DFT results

Cu2BaAs2 [I4/mmm] was studied in DFT (r2SCAN), where its volume equals 21 Å³ per atom. KNaLaTaO5 [P4/nmm] was studied in hybrid DFT (HSE06), where its calculated band gap equals 5.2 eV. Within DFT (r2SCAN), AlNiPt2 [Fm-3m] is found to have a net moment of 0.1 μB per atom. Within r2SCAN+U+rVV10, VF4 [Cmce] is found to have a net moment of 0.0 μB per atom. Within DFT-PBEsol, GaPtPa [P-62m] is found to have a net moment of 0.1 μB per atom. Within r2SCAN+rVV10, PtS2O7 [Pnc2] is found to have a net moment of 0.0 μB per atom. Within DFT (r2SCAN), GaAgTl2F6 [I4/m] is found to have an energy of formation of -2.2 eV per atom. Experiment gives AlCsF4 (P-62m) a volume of 16.12 Å³/atom (diffraction). Within r2SCAN0, AlCsF4 [P4/mmm] is found to have a volume of 15 Å³ per atom. TeClF5 [P-1] was studied in r2SCAN+D4, where its volume equals 18 Å³ per atom. Within DFT (r2SCAN), Ni3Ga4Ge3 [Im-3m] is found to have a bulk modulus of 114 GPa. Within r2SCAN+rVV10, ZrIBr [Pmn2_1] is found to have a net moment of 0.0 μB per atom. Within DFT (r2SCAN), IrAgTe2 [Fd-3m] is found to have a shear modulus of 20 GPa and a Young's modulus of 56 GPa. Within DFT (r2SCAN), YNi2Sn [P63/mmc] is found to have a net moment of 0.0 μB per atom. Within DFT-PBE, YCs3F6 [Fm-3m] is found to have an energy of formation of -3.3 eV per atom. In experiments on Li3AsO4 (orthorhombic, Pnma), the density is 3.07 g/cm³. Li3AsO4 [I-42m] was studied in DFT (r2SCAN), where its density equals 3.20 g/cm³, its energy above competing phases equals 18 meV/atom and its cohesive energy equals 4.44 eV/atom. Tl2SiTeO6 [P-31c] (compare: mixture) was studied in RPBE, where its band gap in RPBE equals 2.76 eV.